Calculated properties

According to HSE06, CdBeS2 in I-42d has a calculated least direct gap of 3.56 eV. According to r2SCAN, a (010)-oriented orthorhombic Ca5Al2Sb6 surface in Pbam has a surface energy of 0.7 J/m². According to r2SCAN, NbO-type MoN has a bulk modulus of 334 GPa. Measurements on MoN (P63mc) find a bulk modulus of 345 GPa (powder, synchrotron X-ray diffraction in a diamond anvil cell). At the r²SCAN+U level, rhombohedral Lu4HfTi3O14 in R-3m shows a volume of 12 Å³ per atom.